Formula & Symmetry & System & Method & Average volume per atom [Å³ per atom] & measured \\
\hline
orthorhombic AsInSe3 & Pnma & - & r2SCAN+rVV10 & 26.1 & - \\
defect chalcopyrite manganese gallium sulfide & - & - & HSE06 & 22.3 & MnGa2S4 (C2/c): volume 20.77 Å³/atom (diffraction) \\
monoclinic ordered Cs0.875Li0.125Pb & C2/c & - & r2SCAN+rVV10 & 44.9 & - \\
Hf2NbHgB4 & P3m1 & - & r²SCAN & 12.4 & - \\
Ti2O2Te & I4/mmm & - & r2SCAN+U & 14.9 & - \\
orthorhombic RuSi4Ti & F222 & - & r²SCAN & 13.1 & - \\
Zn3GaAsS3 & Pmm2 & - & r2SCAN+rVV10 & 20.2 & - \\
orthorhombic GeMn3 & Cmcm & - & r²SCAN & 15.0 & - \\
Fe8Sn & R-3 & - & r²SCAN & 12.6 & - \\
tetragonal AsCuIn2Te2 & I-4m2 & - & r2SCAN+rVV10 & 29.3 & - \\
half-Heusler AlLiSi & - & - & r²SCAN & 17.4 & volume 17.38 Å³/atom (diffraction) \\
rhombohedral B6MgTa2 & R-3m & - & r²SCAN & 9.1 & - \\
hexagonal bismuth sesquioxide (Bi2O3) & P63mc & - & r2SCANh & 15.1 & Bi2O3 (P-421c): volume 16.88 Å³/atom (diffraction) \\
orthorhombic beryllium tetraboride (BeB4) & Immm & spin-unpolarized & r²SCAN & 7.2 & - \\
AgCd2GaSe2S2 & Cm & - & r2SCAN+rVV10 & 24.6 & - \\
tetragonal BaPt5Si & P4/mmm & - & PBEsol & 17.4 & - \\
rhombohedral InScSe2 & R-3m & - & vdW-DF-cx & 24.6 & - \\
rhombohedral CaISbSr & R3m & - & rev-vdW-DF2 & 36.5 & - \\
rhombohedral barium metaniobate (BaNb2O6) & R3m & - & r2SCAN+rVV10 & 14.3 & BaNb2O6 (P21/c): volume 13.86 Å³/atom (diffraction) \\
rhombohedral CrMgN8Sc3Zr3 & R-3m & - & r²SCAN & 11.3 & - \\
rhombohedral NdSe2Tl & R-3m & - & r2SCAN+rVV10 & 30.5 & - \\
tetragonal PdPtS2 & I4122 & - & HSE06 & 18.7 & - \\
hexagonal tungsten dinitride (WN2) & P63/mmc & - & r²SCAN & 9.5 & WN2 (R-3m): volume 13.18 Å³/atom (diffraction) \\
cubic Ca7LuPd8 & Pm-3m & - & r²SCAN & 21.4 & - \\